| compound | symmetry | system | lab value | functional | remark | result |
|---|---|---|---|---|---|---|
| Zn₃(AsO₄)₂ | P2₁/c, No. 14 | - | volume = 13.25 Å³/atom (diffraction) | r²SCAN | - | volume 13 Å³/atom |
| HgGa₄Sb₄Te | R3m, No. 160 | - | - | r2SCANh | - | volume 30 Å³/atom |
| Bi2O2S | Pnnm | interstitial Cl | - | the study of a defect (r2SCAN, against HSE06's band edges) | - | defect formation energy E_f (EF at midgap, most favorable chemical potentials) 1.04 eV; formation energy of the interstitial with the Fermi level at midgap, referenced to the pure element -0.85 eV |
| ZrTe₅ | Cmcm, No. 63 | - | density = 6.102 g/cm³ (X-ray lattice constants) | r2SCAN+rVV10 | - | density 5.95 g/cm^3; formation energy with respect to competing phases -19 meV atom⁻¹; cohesive energy Ec 3.66 eV/atom; density of states at the Fermi level 0.03 per eV per atom |
| Ca₃Ga₂N₄ | C2/c, No. 15 | - | - | TASK | - | computed difference between the minimum direct gap and the fundamental gap with the TASK functional 0.00 eV |
| Pd5InAl2 | I4/mmm | - | - | r²SCAN | - | compression modulus 159 GPa |
| zinc-blende InP | F4̄3m, No. 216 | - | band gap = 1.35 eV (cubic (-43m)), density = 4.8 g/cm³ (zincblende) | HSEsol | - | computed Eg^dir 1.41 eV; density 4.83 g/cm^3; formation energy with respect to competing phases -234 meV atom⁻¹ |
| MgZr₈(150) | Cmcm, No. 63 | - | - | r²SCAN | - | surface energy γ 1.7 J/m2 |
| CoAs₂O₆(0001) | P3̄1m, No. 162 | - | - | r²SCAN | - | ΔE_H* (anion site) -0.20 eV |
| MgNiIn | Fddd | (011) surface, no spin | - | r²SCAN | - | work function 3.8 eV |
| PbZrO3 | R-3 | (0001) surface | - | r2SCAN+rVV10 | - | VBM depth below vacuum 4.9 eV |
| HfTe₄ | P2₁/m, No. 11 | - | - | a search for surface states (r2SCAN) | a narrow gap among heavy atoms, without spin-orbit coupling | computed portion of the bandgap spanned by surface states 0.12 eV; computed energy by which filled surface states extend into the bandgap 0.12 eV; computed extent of unoccupied surface states into the band gap 0.00 eV |
| Mg4GeS6 | Cc | - | - | HSE | - | net spin moment 0.0 Bohr magnetons per atom |
| calcio-olivine (Ca₂SiO₄) | - | - | formation enthalpy = -2317.9 kJ/mol (gamma) | r²SCAN | - | E_f -3.3 eV/atom |
| SmMg₂Pt | Cmcm, No. 63 | - | - | r²SCAN | 4f moments left out | net spin moment 0.0 Bohr magnetons per atom |
| WTe3O12 | P-1 | - | - | derived from HSE06, and from the study of self-trapping (r2SCAN+rVV10, with the carrier's self-interaction removed), with any spin-orbit correction | - | computed Eg (incl. any SOC shift) − STH level depth 1.84 eV |
| Rb2NaAu2 | Immm | (110) surface, slab: large | - | r²SCAN | - | r²SCAN adsorption energy of OOH 1.85 eV |
| CaNi2Si | P63/mmc | - | - | DFT-LDA | - | density 4.87 g/cm^3; formation energy with respect to competing phases -7 meV atom⁻¹; density of states at the Fermi level 0.55 per eV per atom |
| Sb₃AsSe₆ | R3, No. 146 | - | - | r²SCAN | - | net spin moment 0.0 Bohr magnetons per atom |
| Tl₂HfBr₆ | R3̄, No. 148 | - | - | G0W0 from r2SCAN | - | computed G₀W₀ gap 5.10 eV |
| orthorhombic perovskite SrZrO₃ | Pnma, No. 62 | - | - | r²SCAN | - | energy of the self-trapped hole level above the valence band maximum 1.62 eV; EST (hole) 0.58 eV; depth of the small hole polaron state localised on oxygen 1.62 eV |
| hcp Cd | - | - | Cd (α): formation enthalpy = -0.14 kcal/mol, or -0.00607 eV/atom (298 K, relative to γ-Cd) | r²SCAN | - | E_f 0.0 eV/atom |
| NiB(130) | Cmcm, No. 63 | treated as non-magnetic | - | r2SCAN+rVV10 | - | surface energy γ 2.3 J/m2 |
| CeHgV2O8 | I-4m2 | - | - | r²SCAN | - | E_f -2.5 eV/atom |